Calculated properties

DFT-PBEsol predicts that HfIr2La (P4/mmm) has a volume of 19.3 Å³ per atom.
AM05 predicts that CdO3Sr2 (Imm2) ((001) plane strained biaxially by +0.8%) has a volume of 15.9 Å³ per atom.
hybrid DFT (HSE06) gives TaB (Cmcm) (+0.75% uniaxial strain along [001]) a volume of 11.2 Å³ per atom. When unstrained TaB (Cmcm) is measured, the volume is 11.21 Å³/atom (diffraction).
rev-vdW-DF2 gives CsCl-type LuZn a volume of 20.7 Å³ per atom. In experiments on it, the volume is 21.27 Å³/atom (diffraction).